W5Al in P4/mmm, #123, in the unit cell of Cr5Al by LAK -> density of states within about 0.2 eV of the Fermi energy 0.739 states/eV per atom
L12 HfPt3 in Pm-3m, #221 by HSE06 hybrid DFT -> V/N 15.9 Å³ per atom [expt.: HfPt3 (P63/mmc): volume = 15.83 Å³/atom (diffraction)]